{"compound": "orthorhombic NaHCl₂", "space_group": "Pnnm", "method": "LDA", "hole effective mass mh* harmonically averaged over directions [m_0]": 1.398}
{"compound": "monoclinic MgZnPb₂P₄O₁₆", "space_group": "C2/m", "system": "on the lattice of MgZnSn2P4O16", "method": "PBEsol", "hole effective mass mh* harmonically averaged over directions [m_0]": 1.869}
{"compound": "HfSi3O8", "space_group": "C2/m", "method": "PBEsol", "hole effective mass mh* harmonically averaged over directions [m_0]": 1.525}
{"compound": "rhombohedral WS₂", "system": "+4.5% shear strain between [1-100] and [11-20]", "measured": "WS2 (single-layer 2H, P63/mmc): hole mass 0.45 m_e (monolayer, doped, 85 K, ARPES)", "method": "TASK", "hole effective mass mh* harmonically averaged over directions [m_0]": 0.675}
{"compound": "monoclinic C₂₈H₃₂CdO₉", "space_group": "C2", "system": "at 3 GPa", "method": "mBEEF", "remark": "doubtful", "hole effective mass mh* harmonically averaged over directions [m_0]": 5.893}
{"compound": "monoclinic Y₂SnTe₄", "space_group": "Cm", "system": "at 2 GPa", "method": "r²SCAN", "hole effective mass mh* harmonically averaged over directions [m_0]": 0.676}
{"compound": "hexagonal KBeP", "space_group": "P6₃/mmc", "method": "PBEsol", "hole effective mass mh* harmonically averaged over directions [m_0]": 0.408}
{"compound": "monoclinic C₆H₆N₂O₄S", "space_group": "Cc", "system": "at 4.5 GPa", "method": "r²SCAN+D3(BJ)", "remark": "doubtful", "hole effective mass mh* harmonically averaged over directions [m_0]": 2.120}
{"compound": "rhombohedral Sr₃Ta₂O₈", "space_group": "R3̄m", "system": "+2% uniaxial strain along [1-100]", "method": "r²SCAN", "remark": "doubtful: the cells may differ in a second way, such as a distortion that only some of them made, so their differences needn't come from the stated change", "hole effective mass mh* harmonically averaged over directions [m_0]": 2.680, "strain energy per atom [meV/atom]": 0.206, "uniaxial tensile stress (negative in compression) [GPa]": 0.710}
{"compound": "tetragonal Li₄UO₅", "space_group": "I4/m", "method": "LDA", "remark": "doubtful", "hole effective mass mh* harmonically averaged over directions [m_0]": 4.638}
{"compound": "trigonal Tl₃ClBr₂", "space_group": "P3̄m1", "method": "LDA", "remark": "doubtful", "hole effective mass mh* harmonically averaged over directions [m_0]": 0.321}
{"compound": "BaP2O4H4", "space_group": "Ccce", "method": "MS-B86bl", "hole effective mass mh* harmonically averaged over directions [m_0]": 1.544}